First-principles data

| Crystal | Space group | System | Functional | Remark | Result | experimental value |
|---|---|---|---|---|---|---|
| orthorhombic ordered Mo0.5W1.5IrCu | C222, orthorhombic | - | DFT-HSE06 | - | near-Fermi-level density of states (DOS, window half-width ≈ 0.4 eV) 0.662 states/eV per atom; frequency of the highest optical mode at Γ in the computed cell 236.7 cm⁻¹; W2IrCu–Mo2IrCu mixing energy (I4/mmm endmembers as reference) -5.093 meV per atom | - |
| trigonal LaZrPd2Sb2 | P-3m1, trigonal | - | DFT (LDA) | - | near-Fermi-level density of states (DOS, window half-width ≈ 0.2 eV) 0.542 states/eV per atom | - |
| monoclinic RbAgZnS2 | C2/c, monoclinic | - | DFT-r2SCAN | - | lowest optical-branch frequency at the BZ center (negative for an imaginary mode) 33.32 cm⁻¹; direction-averaged optical dielectric constant 5.173; polarization-averaged long-wavelength refractive index 2.275 | - |
| tetragonal La2AsTe | P4/mmm, tetragonal | - | r²SCAN+D3(BJ) | - | near-Fermi-level density of states (DOS, window half-width ≈ 0.2 eV) 0.391 states/eV per atom; mean magnitude of the group velocity on the Fermi surface 6.827 10⁵ m/s | - |
| monoclinic ordered Sr0.5Ca0.5O2 | P2/c, monoclinic | - | SCAN+rVV10 | - | E_form -2.24 eV atom⁻¹ | - |
| orthorhombic Ag3Zn5 | Cmmm, orthorhombic | - | MACE-MPA-0 (machine-learned potential) | doubtful: it relaxed to a cell whose proportions differ from the given one's by over 8%; without LO-TO splitting | maximum zone-center phonon frequency (no LO-TO splitting) 151 cm⁻¹ | - |
| hexagonal IrGe | P63/mmc, hexagonal | - | DFT-r2SCAN | - | V/N 16.2 Å³ per atom | IrGe (Pnma): volume 15.37 Å³/atom (diffraction) |
| cubic MnFe2Sn | Fm-3m, cubic | - | DFT-r2SCAN | not the ground state; doubtful | E_form 0.19 eV atom⁻¹ | - |
| monoclinic Pb2SnSeS2 | C2/c, monoclinic | - | DFT-PBEsol | - | V/N 26.0 Å³ per atom | - |
| monoclinic Pb2Sn3HgS6 | Cm, monoclinic | - | DFT-r2SCAN | doubtful | hole eff. mass (directional harmonic avg.) 0.555 mₑ | - |
| CuAlS2 | P-4m2 | - | DFT-r2SCAN | - | stiffness matrix element C33 117.2 GPa; stiffness matrix element C44 50.92 GPa; Poisson's ratio (Voigt–Reuss–Hill average) 0.315; isotropic aggregate VP 6.348 km/s; polycrystalline transverse sound velocity 3.297 km/s; elastic Debye temperature θD 417.0 K | - |
| tetragonal ordered CsNaS0.5Te0.5 | P4mm, tetragonal | - | PET-OMat-S (machine-learned potential) | - | VRH shear modulus G 9.03 GPa; polycrystalline Young's modulus (Hill) 22.88 GPa; stiffness matrix element C11 31.71 GPa; stiffness matrix element C12 5.44 GPa; stiffness matrix element C13 12.13 GPa; stiffness matrix element C33 24.44 GPa | - |
| trigonal GaAl2P2As | P3m1, trigonal | - | DFT-HSE06 | - | calculated minimum direct band gap 2.536 eV | - |
| TaWGeSi3 | P4mm | -1.6% biaxial strain in the (100) plane | DFT-PBEsol | without LO-TO splitting | maximum zone-center phonon frequency (no LO-TO splitting) 404 cm⁻¹ | - |
| trigonal Pb5SnS5Te | P3m1, trigonal | ε_biax = -3% in the (11-20) plane, all other strains zero | r²SCAN+rVV10 | - | lowest optical-branch frequency at the BZ center (negative for an imaginary mode) 25.88 cm⁻¹ | - |
| cubic Ge3As4 | Fd-3m, cubic | - | DFT-r2SCAN | - | mass density 5.520 g/cc; average nearest-neighbor distance 2.521 Å; lattice parameter a 10.76 Å; mean distance d_avg of the 4 nearest atoms from the As site 2.573 Å | - |
| α-quartz GeO2 | P3121 | - | PET-MAD-S 1.6 (machine-learned potential) | - | lowest optical-branch frequency at the BZ center (negative for an imaginary mode) 117.9 cm⁻¹ | - |
| Y3GeTe2 | P-3m1 | - | PET-OMAD-S (machine-learned potential) | - | V/N 27.0 Å³ per atom | - |
| tetragonal Ti3Se2 | I4/mmm, tetragonal | - | DFT-HSE06 | - | near-Fermi-level density of states (DOS, window half-width ≈ 0.2 eV) 0.291 states/eV per atom | - |
| monoclinic ordered Ga0.25Al0.75P0.25As0.75 | Cm, monoclinic | ε_biax = -1.5% in the (010) plane, all other strains zero | vdW-DF2 | - | calculated minimum direct band gap 1.141 eV | - |
| monoclinic Ba2BiNbO6 | C2/m, monoclinic | uniaxially strained by +1.6% along [001], zero transverse strain | revM06 | - | calculated minimum direct band gap 4.966 eV | Ba2BiNbO6 (double perovskite, R-3): smallest direct gap 3.24 eV (film, UV-vis transmission and reflection) |
| rhombohedral ordered Mg0.25Hg0.5Zn0.25Te | R3m, rhombohedral | - | DFT-r2SCAN | without LO-TO splitting | maximum zone-center phonon frequency (no LO-TO splitting) 260 cm⁻¹ | - |
| hexagonal BaZnGe | P63/mmc, hexagonal | +0.8% (0001) biaxial strain | HSEsol | - | calculated VBM–CBM gap 0.00 eV | - |
| wurtzite CdTe | P63mc, hexagonal | - | mBEEF | - | calculated VBM–CBM gap 1.15 eV | CdTe (P63mc): band gap 1.47 eV (film, UV-Vis absorption) |